Calculations on Ti3Pb2O8 [C2/m, no. 12] ((010)-plane biaxial strain: +0.5%) with DFT (PBEsol) (remark: without LO-TO splitting) yield a maximum zone-center phonon frequency (no LO-TO splitting) of 660 cm^-1.

With DFT (PBEsol), we obtain for In3Sc4N7 [R3m, no. 160] an incompressibility of 199 GPa.

Calculations on cubic potassium tantalum oxide (uniaxial strain ε = -2% along [111]) with PET-OMAD-S (machine-learned potential) yield a lowest q = 0 optical phonon frequency ν_opt (minus sign if imaginary) of 114.6 cm^-1, an orientation-averaged phonon thermal conductivity at 300 K of 15.96 W m⁻¹ K⁻¹, a κL (⊥ c, 300 K) of 16.19 W m⁻¹ K⁻¹, a c-axis κ_lat at 300 K of 15.48 W m⁻¹ K⁻¹ and an isotropic average of the lattice thermal conductivity tensor at 300 K in the absence of isotopic disorder of 16.04 W m⁻¹ K⁻¹. As measured, unstrained KTaO3 (Pm-3m) has a thermal conductivity of 13.4 W/(m K) (300 K, 3-omega) and a thermal conductivity of 13.1 W/(m K) (300 K).

Calculations on Li3NbO4 (lithium orthoniobate) [I4/mmm, no. 139] with MACE-MPA-0 (machine-learned potential) yield an atomic volume of 9.4 Å3/atom. As measured, Li3NbO4 (C2/m) has a volume of 9.39 Å³/atom (20 K, diffraction).

With r2SCAN meta-GGA, we obtain for In3AuBa [I4mm, no. 107] ((110)-plane biaxial strain: -2%) (remark: without LO-TO splitting) a maximum zone-center phonon frequency (no LO-TO splitting) of 154 cm^-1.

With HSE06 hybrid DFT, we obtain for PbNa2GeSe4 [Cm, no. 8] a lowest q = 0 optical phonon frequency ν_opt (minus sign if imaginary) of 42.59 cm^-1.

With MACE-MPA-0 (machine-learned potential), we obtain for Zn2Pd [Fm-3m, no. 225] (fixed PdAl2 cell) a lowest q = 0 optical phonon frequency ν_opt (minus sign if imaginary) of 143.9 cm^-1.

Calculations on Ca4Sr3BaSb4 [Amm2, no. 38] with PET-OMat-S (machine-learned potential) yield an atomic volume of 35.9 Å3/atom.